Simulation summary

Experiment gives GeO2 (P42/mnm) a band gap of 4.68 eV (rutile). With PBEsol, we obtain for rutile GeO2 [P42/mnm] a computed smallest direct gap of 1.560 eV.
With HSE06, we obtain for half-Heusler TiPtGe [F4̄3m, no. 216] a computed smallest direct gap of 2.592 eV.
Calculations on the yttrium aluminum nitride YAlN₂ [P3m1, no. 156] with LDA yield a computed smallest direct gap of 2.417 eV.
In experiments on unstrained MgO (NaCl type, Fm-3m), the band gap is 8.0 eV. Calculations on periclase (magnesia) (+2.25% shear strain between [001] and [110]) with LDA yield a computed smallest direct gap of 4.569 eV.
In experiments on BAs (F-43m), the smallest direct gap is 4.12 eV (298 K, ellipsometry). Calculations on cubic boron monoarsenide [F4̄3m, no. 216] with PBEsol yield a computed smallest direct gap of 3.260 eV.
Calculations on TiSi₂C₃ [P3m1, no. 156] (+0.75% biaxial strain in the (0001) plane) with PBEsol yield a computed smallest direct gap of 1.276 eV.
Measurements on unstrained CdF2 (Fm-3m) find a smallest direct gap of 8.7 eV. With HSE06@PBE, we obtain for fluorite cadmium(II) fluoride (-2% uniaxial strain along [001]) a computed smallest direct gap of 5.631 eV.
In experiments on unstrained AgInS2 (chalcopyrite, I-42d), the band gap is 1.87 eV (300 K). With HSE06, we obtain for AIS (AgInS₂) [R3̄m, no. 166] (on the lattice of NaInS2) a computed smallest direct gap of 0.951 eV.